Simulation summary

According to HSE06@PBE, Ag2CO3 (P2_1/m) (strained +3.6% in shear between [100] and [010]) has a theoretical direct band gap of 2.587 eV.
At the HSE06 level, ThPdSn (F-43m) shows a theoretical direct band gap of 0.783 eV.
At the GW (G₀W₀@LDA) level, RbCuTiN2 (P-4m2) shows a theoretical direct band gap of 1.922 eV.
According to r2SCAN, Na2Li2SSe (R3m) has a theoretical direct band gap of 3.255 eV.
According to HSE06@PBE, Mg2SnSiN4 (I-4) (+1.6% uniaxial strain along [001], other dimensions held) has a theoretical direct band gap of 3.389 eV.
According to r²SCANh, Cd2Zn2S3Se (R3m) (-1.5% [0001] uniaxial strain) has a theoretical direct band gap of 1.626 eV.
According to r2SCAN, SrMgS2 (P4/mmm) has a theoretical direct band gap of 2.249 eV.
According to r²SCANh, W4S3Se5 (Pm) (+3.6% shear strain between [010] and [001]) has a theoretical direct band gap of 1.813 eV.
At the r²SCAN+D3(BJ)-ATM level, InGa3Al2N6 (P-4m2) shows a theoretical direct band gap of 1.923 eV.
At the PBE+D3(BJ) level, GaAl5As6 (Pmm2) ((001)-plane biaxial strain: -3%) shows a theoretical direct band gap of 1.504 eV.
At the PBEsol level, La2ScAlO6 (P4/mmm) shows a theoretical direct band gap of 2.838 eV.
According to SCAN, ZrGeN2 (R-3m) has a theoretical direct band gap of 1.279 eV.
According to optB88-vdW, Mg3ZnO4 (C2/m) (+1.5% biaxial strain in the (001) plane) has a theoretical direct band gap of 3.390 eV.
According to HSE06@PBE, ordered Ge0.375Si0.625 (Cm) has a theoretical direct band gap of 1.124 eV.
At the PBEsol level, InGaB2N4 (I-4) (P = 10 GPa) shows a theoretical direct band gap of 2.876 eV.
At the HSEsol level, Sn2WSiO8 (R3m) (P = 1 GPa) shows a theoretical direct band gap of 3.423 eV.
According to HSE06, La2YLuO6 (P3m1) has a theoretical direct band gap of 5.180 eV.
In the lab, Mg0.5Zn0.5O (alloy, P63mc) shows a band gap of 4.5 eV (film). At the r²SCAN+rVV10 level, ordered Mg0.5Zn0.5O (Cm) ((100)-plane biaxial strain: -1%) shows a theoretical direct band gap of 2.521 eV.
When ZnTe (P63mc) is measured, the band gap is 2.3 eV (nanostructure, micro-photoluminescence of single nanowires at room temperature). At the GW (G₀W₀@PBEsol) level, wurtzite ZnTe (P6_3mc) shows a theoretical direct band gap of 2.252 eV.
According to rev-vdW-DF2, NbW2ReS8 (Pmm2) (+1.6% uniaxial strain along [001]) has a theoretical direct band gap of 1.293 eV.
At the HSE06@PBE level, ordered Sn0.125Si0.875C (Pm) (strained +4.5% in shear between [010] and [001]) shows a theoretical direct band gap of 2.466 eV.
When TiO2 (anatase, I41/amd) is measured, the smallest direct gap is 3.98 eV (experiment quoted from earlier work). According to GW (G₀W₀@PBEsol), fluorite TiO2 has a theoretical direct band gap of 2.995 eV.
Measurements on Zn0.6Mg0.4O (alloy, wurtzite, P63mc) find an optical gap of 4.35 eV (film, 298 K, approximate, excitonic absorption edge, barrier layers, optical transmittance). At the PBE+D3(BJ) level, Mg2Zn3O5 (R3m) (-1.5% biaxial strain in the (11-20) plane) shows a theoretical direct band gap of 1.238 eV.
Experiment gives unstrained Si3N4 (c (cubic), Fd-3m) a band gap of 4.8 eV. According to GFN1-xTB (tight binding), β-Si3N4 (P63/m) (+1.5% biaxial strain in the (0001) plane) has a theoretical direct band gap of 4.843 eV.
At the LDA level, YAl4N5 (I4/mmm) shows a theoretical direct band gap of 0.581 eV.
According to HSE06, SrCaPI (Pmm2) (P = 3 GPa) has a theoretical direct band gap of 1.933 eV.
At the PBE level, MgZnTi2O6 (C2/c) shows a theoretical direct band gap of 3.575 eV.
According to PBEsol, Sr6CN2Te (P4/mmm) (at 2 GPa) (remark: doubtful: the gap is so narrow that the bands may be crossed or inverted) has a theoretical direct band gap of 0.092 eV.
When unstrained YNbO4 (C2/c) is measured, the optical gap is 4.4 eV (luminescence excitation spectrum). According to HSE06@PBE, YNbO4 (P2/c) ((010) plane strained biaxially by +1.5%, remaining dimensions unchanged) has a theoretical direct band gap of 5.701 eV.
At the PBE level, a nanosheet of ordered Mg0.5Hg0.5Cl2 shows a theoretical direct band gap of 2.991 eV.
According to PBEsol, TiSn2S4Se2 (P3m1) (remark: doubtful: the gap is so narrow that the bands may be crossed or inverted) has a theoretical direct band gap of 0.268 eV.
At the rVV10 level, GeBi2Sb2Te7 (P3m1) shows a theoretical direct band gap of 0.218 eV.